Simulation summary

| Crystal | Space group | measured | Method | Result |
|---|---|---|---|---|
| Sr2Sb2O2S3 | C2/m | Sr2Sb2O2S3 (P21/c): band gap 2.44 eV (powder, diffuse reflectance) | evGW0@r2SCAN | calculated bandgap energy 1.97 eV |
| rhombohedral CdHgZn₂S₄ | R3m | - | GGA-PBEsol | atomic volume 22.0 Å³ per atom |
| orthorhombic Zr₂AuGa | Cmmm | - | PET-OMat-S (machine-learned potential) | ΔE_f -0.53 eV per atom |
| Si2Te | Cmcm | - | r2SCAN+rVV10 | min. optical phonon freq. at Γ (imag. as negative) 34.22 cm⁻¹ |